First-principles data

compound & symmetry & system & theory & theoretical energy band gap [eV] & observed \\
\hline
NiAu & C2/m & - & DFT-LDA & 0.00 & - \\
Ge$_{3}$Si & P3m1 & - & RPBE & 0.00 & - \\
rock salt indium phosphide & Fm$\bar{3}$m & - & r²SCAN+SOC & 0.00 & InP (phase not stated): band gap = 1.34 eV (ion-implanted) \\
Ga$_{5}$AlN$_{6}$ & P31m & +1.5% biaxial strain in the (0001) plane & r2SCAN meta-GGA & 2.56 & - \\
TlAlF$_{4}$ (thallium tetrafluoroaluminate) & P4/mmm & +1.5% uniaxial strain along [001] & DFT (PBEsol) & 4.11 & - \\
PtAsF & - & atomically thin sheet & HSE06 hybrid DFT & 2.76 & - \\
HfO$_{2}$ (hafnium oxide) & Pca2$_{1}$ & -0.8% uniaxial strain along [010] & vdW-DF & 4.35 & unstrained HfO2 (amorphous): band gap = 5.7 eV (electron energy loss spectroscopy) \\
B1 lead telluride & - & - & GW (G0W0@PBE) & 1.13 & band gap = 0.31 eV (cubic, 298 K) \\
Pb2Sn2Se3S & I4/mmm & at 0.5 GPa & HSE06 hybrid DFT & 0.00 & - \\
Cs$_{2}$NaFeF$_{6}$ & Fm$\bar{3}$m & -4.5% biaxial strain in the (001) plane, other dimensions held & DFT (PBEsol) & 1.44 & - \\
AlTaO4 & P-421m & - & mBJ & 4.81 & - \\
TaNb$_{2}$CO$_{2}$ & Cm & +1% uniaxial strain along [010] & PW91 & 0.00 & - \\
MgZnSe$_{2}$ & R3m & +3% uniaxial strain along [0001] & DFT (PBEsol) & 1.46 & - \\
HInO2 & Pmn21 & +3% uniaxial strain along [001] & HSE06@PBE & 3.40 & HInO2 (Pmn21): optical gap = 3.7 eV (at an unstated temperature, by diffuse reflectance, on a powder) \\
Al$_{2}$NP & P3m1 & +1.2% biaxial strain in the (0001) plane & DFT (PBE) & 0.00 & - \\
GeWO$_{5}$ & I4mm & at 6 GPa & DFT (PBEsol) & 1.91 & - \\
MgZn$_{3}$S$_{2}$Se$_{2}$ & P3m1 & - & HSE06 hybrid DFT & 2.56 & - \\
AlB5P6 & Amm2 & at 1 GPa & DFT-LDA & 0.00 & - \\
CaPbTe2 & P4/mmm & +2.4% biaxial strain in the (001) plane, other dimensions held & DFT (PBE) & 0.99 & - \\
ZrOS (zirconium oxysulfide) & F$\bar{4}$3m & - & GW (G0W0@PBE) & 1.78 & - \\
Cd2MgSe3 & I-4m2 & - & HSE06 hybrid DFT & 2.19 & - \\
SnSSe & - & sheet & HSE06@PBE & 1.51 & - \\
high quartz (silica) & - & - & AM05 & 5.79 & SiO2 (amorphous, fused silica): band gap = 9.0 eV (298 K) \\
Hf$_{3}$GeO$_{8}$ & Pmm2 & - & DFT (PBE) & 1.96 & - \\
Zn$_{2}$PH & P$\bar{6}$m2 & - & SCAN & 0.00 & - \\
TiTaSi4 & Amm2 & +0.75% biaxial strain in the (001) plane & DFT-LDA & 0.00 & - \\
GaAl$_{3}$O$_{6}$ & R3 & +3% shear strain between [11-20] and [1-100] & DFT (PBEsol) & 4.72 & GaAl3O6 (alloy, R-3c): band gap = 7.88 eV (film, XPS energy-loss onset) \\
YSc2InN4 & I-4m2 & -3% uniaxial strain along [110], other dimensions held & GLLB-SC & 2.09 & - \\
brannerite-type ZnV2O6 & C2/m & -2.4% uniaxial strain along [010] & r2SCAN meta-GGA & 2.56 & unstrained ZnV2O6 (C2/m): band gap = 2.09 eV (powder, diffuse reflectance) \\
AlSb & F-43m & - & B3LYP & 2.49 & band gap = 1.6 eV (sphalerite, 298 K) \\
HfZrTi2N4 & Pmmm & - & DFT (PBE) & 0.00 & - \\
tetragonal bismuth oxyiodide & P4/nmm & -0.8% biaxial strain in the (001) plane & HSE06@PBE & 2.43 & unstrained BiOI (P4/nmm): band gap = 1.89 eV \\